Simulation summary

According to GGA-PBEsol, Co1 Fe1 Mn1 Pd1 (P4mm) has an E_form of 0.09 eV atom⁻¹.

At the GGA-PBEsol level, Ba1 O6 Sr1 Ti2 (Imm2) shows an E_form of -3.27 eV atom⁻¹.

According to r²SCAN, Pt2 Si3 V1 (Pmc2₁) has an E_form of -0.63 eV atom⁻¹.

According to r²SCAN, PbB2CGe (Ima2) (remark: doubtful: it includes the strain energy of another functional's geometry) has an E_form of 0.64 eV atom⁻¹.

According to MACE-MPA-0 (machine-learned potential), Hf1 S8 Si2 Zr1 (I4̄m2) has an E_form of -0.97 eV atom⁻¹.

According to PBE+U, Ca2MgV2O7 (Cmc21) has an E_form of -2.87 eV atom⁻¹.

At the PBE+U level, Fe2 O4 Rb3 (Fdd2) shows an E_form of -1.54 eV atom⁻¹.

At the r²SCAN level, Na1 Rb5 Se3 (P6̄2m) (remark: doubtful: it includes the strain energy of another functional's geometry) shows an E_form of -1.11 eV atom⁻¹.

At the PW91 level, Cs1 O1 S1 Y1 (Pmm2) (remark: doubtful: it includes the strain energy of another functional's geometry) shows an E_form of -2.10 eV atom⁻¹.

According to GGA-PBE, Al1 Co7 Mo3 Nb2 (R3m) (remark: doubtful) has an E_form of -0.12 eV atom⁻¹.

At the r²SCAN level, LiCuIBr (P3m1) shows an E_form of -1.04 eV atom⁻¹.

When CuInS2 (I-42d) is measured, the formation enthalpy is -221.7 kJ/mol. At the GGA-PBEsol level, CuInS2 (P3m1) shows an E_form of -0.44 eV atom⁻¹.